formula, space group, case, measured, functional, remark, result
Al5PAs3Sb(010) surface, Imm2, 4.1-Å-thick slab, -, DFT-r2SCAN, -, ionization energy 5.27 eV
InGaSSe, P63mc, "sheet, 1 layer", -, PBE+D3(BJ), -, cleavage energy Ecl 0.29 J m⁻²
Ti6BSi2, P-62m, -, -, DFT (LDA), -, "near-Fermi-level density of states (DOS, window half-width ≈ 0.4 eV) 0.732 states/eV per atom"
zirconium tin sulfide (ZrSn3S8), R-3m, "neutral zirconium self-interstitial, relative to the pure elements, supercell of 24 atoms", -, DFT-PBE, -, energy of formation -4.04 eV
hafnium manganese arsenide (Hf5MnAs4), C2/m, -, -, SevenNet-l3i5 (machine-learned potential), -, ΘD (elastic) 258.5 K
titanium tin selenide (TiSnSe4), P2/m, "two-dimensional crystal, N = 2 layers", -, DFT-PBE, -, "near-Fermi-level density of states (DOS, window half-width ≈ 0.2 eV) 0.226 states/eV per atom"
Sb2STe2, R3m, "substitutional arsenic on the tellurium site (6-fold site), substitution level 1/14", -, PET-OMat-S+D3(BJ) (machine-learned potential), -, substitution energy 0.53 eV
rhenium silver chloride (ReAg2Cl6), R-3, "two-dimensional crystal, N = 2 layers", -, rev-vdW-DF2, -, ionization energy 6.34 eV
ordered Ge0.75Si0.25, P63mc, -, -, DFT (LDA), -, V/N 21.5 Å³/atom
zirconium tantalum carbide (Zr4TaC5), I4/mmm, -, -, DFT-PBEsol, -, formation energy -0.89 eV atom⁻¹
silver indium gallium selenide (Ag2InGaSe4), I-4, "neutral indium antisite on the silver site (site 2 of 2), relative to the pure elements, supercell of 32 atoms", -, DFT-PBEsol, -, energy of formation 0.93 eV
PtTe2, -, "P substituting for Te in a sheet, 12.5% P", -, DFT-r2SCAN, -, "distance between the outermost atomic planes 2.829 Å; doped-site bond distance d_avg, averaged over the 3 nearest neighbours 2.397 Å; change in the in-plane area per atom -1.414 %"
TaW3Mo2, Cm, "Zr substituting for Ta, 25% Zr", -, DFT-r2SCAN, "doubtful: the average over energy may be far from the value at the Fermi level itself, and can even change the other way", "near-Fermi-level density of states (DOS, window half-width ≈ 0.4 eV) 0.417 states/eV per atom"
Pd, Fm-3m, "(111) surface, 9.1 Å film", work function 5.55 eV ((111) face), DFT-PBEsol, -, WF 5.40 eV
Sb2S3, Pnma, "two-dimensional crystal, layer count 1", "bulk Sb2S3 (Pnma): smallest direct gap 1.72 eV (single crystal, direct, optical absorption)", HSE06@PBE, -, calculated minimum direct energy gap 1.907 eV
In3Al2GaSe4Te2, -, sheet, -, DFT-PBEsol, -, me* 0.21 m_0